Simulation summary

PBE+U gives Mn2NbVO7 [Ima2] a volume of 12.1 Å³/atom.
DFT (PBEsol) predicts that MnPdF4 [Cmmm] (AFM, alternating (001) planes) has a volume of 13.1 Å³/atom.
PET-MAD-S 1.6 (machine-learned potential) predicts that In3GaN4 [C2/m] has a volume of 11.8 Å³/atom.
SevenNet-0 (machine-learned potential) gives PtHgPb4 [I422] a formation energy of -0.01 eV/atom.
DFT (PBEsol) predicts that Ga3Al3P5As [P3m1] has an elastic constant C13 of 39.27 GPa, an elastic constant C33 of 176.7 GPa and an elastic constant C44 of 37.60 GPa.
DFT (PBE) gives Li2NbAsO6 [R3] (remark: doubtful) a mean electron effective mass of 1.10 m_e.
PET-OMat-S (machine-learned potential) predicts that h-scandium mononitride [P6_3/mmc] (remark: without LO-TO splitting) has a highest zone-center phonon frequency of 492 cm-1. In experiments on ScN (Fm-3m), the highest zone-centre phonon is 340.7 cm⁻¹ (film, spectroscopic ellipsometry).
PET-OMAD-S (machine-learned potential) predicts that PtAs2 [Pa-3] has a volume of 17.9 Å³/atom. Experiment gives it a volume of 17.71 Å³/atom (diffraction).
DFT (PBE) predicts that Fe2Pt3Ni3 [Cmmm] (under uniaxial strain of -1.5% in the [010] direction) has a calculated band gap of 0.00 eV.
MACE-MPA-0 (machine-learned potential) predicts that MoIrAgCu [P3m1] (remark: without LO-TO splitting) has a highest zone-center phonon frequency of 197 cm-1.
DFT (PBEsol) gives Co4NiSi10 [R-3m] a lattice constant a of 3.761 Å, a lattice constant c of 46.14 Å, a density of 5.071 g/cm³, a mean distance to the nearest neighbour of 2.286 Å, a shortest distance from Si to its first shell of neighbours of 2.263 Å and a longest distance from Si to its first shell of neighbours of 2.670 Å.
GFN1-xTB (tight binding) predicts that 4H-germanium (biaxially strained by -1% in the (0001) plane) has a lowest optical phonon at the zone centre (negative if imaginary) of 40.61 cm⁻¹.
rigid-ion Morse (force field) gives Ba2ZrSnO6 [Fm-3m] (remark: without LO-TO splitting) a highest zone-center phonon frequency of 875 cm-1.
CHGNet 0.3.0 (machine-learned potential) predicts that MnP-type nickel monosilicide (remark: doubtful: it relaxed to a cell whose proportions differ from the given one's by over 8%; without LO-TO splitting) has a highest zone-center phonon frequency of 299 cm-1. Experiment gives NiSi (Pnma) a highest zone-centre phonon of 398 cm⁻¹ (film, Raman scattering at room temperature).
DFT (PBEsol) gives GeSiO4 [Cmmm] (under uniaxial strain of +1.6% in the [100] direction) a longest distance from Si to its first shell of neighbours of 1.833 Å and a mean transverse strain of -0.185 %.
PBE+D3(BJ) gives TiF2Br2 [Cmmm] (biaxially strained by +0.8% in the (010) plane) a lattice constant a of 3.942 Å, a lattice constant b of 16.04 Å, a lattice constant c of 3.938 Å, a density of 3.277 g/cm³, a mean distance to the nearest neighbour of 2.142 Å and a shortest distance from Ti to its first shell of neighbours of 1.969 Å.
revPBE gives TlSbPBr [R3m] (+1.6% biaxial strain in the (0001) plane) a density of states within about 0.2 eV of the Fermi level of 0.090 states/eV per atom.
DFT (r2SCAN) predicts that Ca2HgB2O6 [R-3m] has a density of 4.852 g/cm³, a mean distance to the nearest neighbour of 1.666 Å, a lattice constant a of 5.111 Å, a lattice constant c of 18.08 Å and a mean distance from the Ca site to its 12 nearest neighbours of 2.691 Å.
GFN1-xTB (tight binding) gives Mo4S7Se [Pm] ((001) in-plane biaxial strain of -4.5%, no out-of-plane cell relaxation) (remark: doubtful: it relaxed to a cell whose proportions differ from the given one's by over 8%) an energy relative to the unstrained cell of 46.53 meV/atom and a mean in-plane stress, positive in tension of -9.931 GPa.
DFT (PBEsol) predicts that NbSiC2 [P3m1] (biaxially strained by +2% in the (0001) plane) has a density of states within about 0.2 eV of the Fermi level of 0.313 states/eV per atom, an energy relative to the unstrained cell of 9.678 meV/atom and a mean in-plane stress, positive in tension of 6.677 GPa.
DFT (PBE) gives Ru5Rh [P-3m1] a density of states within about 0.4 eV of the Fermi level of 0.941 states/eV per atom.
SevenNet-0 (machine-learned potential) predicts that SiO2 [P6222] (-1.2% biaxial strain in the (0001) plane) has an energy relative to the unstrained cell of 1.756 meV/atom and a mean in-plane stress, positive in tension of -1.674 GPa.
PET-MAD-S 1.6 (machine-learned potential) gives WMoP3Bi [Cm] a shear modulus (Hill average) of 96.36 GPa, a Young's modulus (Hill average) of 237.3 GPa, a Poisson's ratio (Hill average) of 0.231, a longitudinal speed of sound in a polycrystal of 5.404 km/s, a transverse speed of sound in a polycrystal of 3.196 km/s and an elastic Debye temperature of 409.4 K.
DFT (PBE) predicts that CaCuOS [Pmmm] (at 3 gigapascals) has a volume of 16.1 Å³/atom.